Simulation summary

crystal & space group & case & functional & remark & result & lab value \\
\hline
orthorhombic Ba₂Hf₂O₅S & Pmmm & - & PBE & - & density 7.389 g/cm³; mean distance to the nearest neighbour 2.289 Å; lattice constant a 4.170 Å; lattice constant b 4.777 Å; lattice constant c 8.388 Å; mean distance from the Hf site to its first shell of neighbours 2.074 Å & - \\
TaNb2C3 & P-6m2 & - & PBEsol & doubtful: the average over energy may be far from the value at the Fermi level itself, and can even change the other way & density of states within about 0.4 eV of the Fermi level 0.426 states/eV per atom & - \\
orthorhombic CoZrN₂Cl & F222 & - & MACE-MPA-0 (machine-learned potential) & doubtful: it relaxed to a cell whose proportions differ from the given one's by over 8% & volume 14.8 Å³/atom & - \\
tetragonal calcium zirconium titanium oxide Ca₂ZrTiO₆ & P4mm & - & SevenNet-0 (machine-learned potential) & - & volume 14.2 Å³/atom & - \\
hexagonal diamond Si & P6₃/mmc & - & PET-MAD-S 1.6 (machine-learned potential) & - & volume 20.2 Å³/atom & Si (Fd-3m): volume 20.02 Å³/atom (298 K, diffraction) \\
monoclinic AgGaSeTe & Cm & uniaxial strain ε = -0.8% along [001] & r2SCAN & - & calculated band gap 0.00 eV & - \\
rhombohedral zinc cadmium tin oxide ZnCdSn₂O₆ & R3 & - & PBE & - & mean electron mass 0.14 m_e & - \\
wurtzite ZnS & P6₃mc & - & PBEsol+U & - & volume 18.4 Å³/atom & volume 19.81 Å³/atom (diffraction) \\
Ti3Nb3Al2C4 & P3m1 & +0.5% biaxial strain in the (0001) plane & LDA & - & density of states within about 0.4 eV of the Fermi level 0.326 states/eV per atom & - \\
orthorhombic Ce₄AuAgCu₂ intermetallic & Pmmm & - & PBE & - & volume 22.2 Å³/atom & - \\
tetragonal cerium zirconium oxide Ce₃ZrO₈ & P4/mmm & - & PBEsol & - & lattice constant a 3.753 Å; lattice constant c 10.66 Å; density 7.069 g/cm³; mean distance to the nearest neighbour 2.289 Å & - \\
rhombohedral lithium bromide Li₂Br₃ & R3̄c & external pressure of 4 GPa & PBEsol & - & volume 19.8 Å³/atom & - \\